At the r²SCANh level, AgMnFeO4 [No. 13] shows a calculated bandgap energy of 1.86 eV. At the r²SCAN+rVV10 level, ThSb [No. 225] shows a shear modulus of 35 GPa and an E of 92 GPa. At the r²SCAN+rVV10 level, Sc2Sn2O5 [P-1] shows a density ρ of 4.91 g/cm3, a decomposition energy (negative if stable) of 162 meV atom⁻¹ and an atomization energy per atom of 5.95 eV atom⁻¹. At the r2SCAN level, Zn2TiMoN4 [No. 6] shows a density ρ of 6.42 g/cm3, a decomposition energy (negative if stable) of 156 meV atom⁻¹, an atomization energy per atom of 4.68 eV atom⁻¹ and a total density of states (TDOS) at EF of 0.11 per eV per atom. According to r²SCAN+rVV10, LaYNi2Te5 [No. 5] has a volume per atom of 25.9 A^3/atom. Measurements on FePO4 (P3121) find a volume of 13.62 Å³/atom (173 K, diffraction). According to r²SCAN+U, FePO4 [No. 5] has a volume per atom of 16.4 A^3/atom. Measurements on Ca2SnS4 (orthorhombic, Pnma) find a density of 2.9256 g/cm³ (calculated from X-ray cell). According to r²SCAN+rVV10, Ca2SnS4 [Fd-3m] has a density ρ of 3.11 g/cm3, a decomposition energy (negative if stable) of 99 meV atom⁻¹ and an atomization energy per atom of 4.43 eV atom⁻¹. According to r²SCAN+rVV10, Ni2MoSe5 [No. 156] has an enthalpy of formation of -0.46 eV atom⁻¹.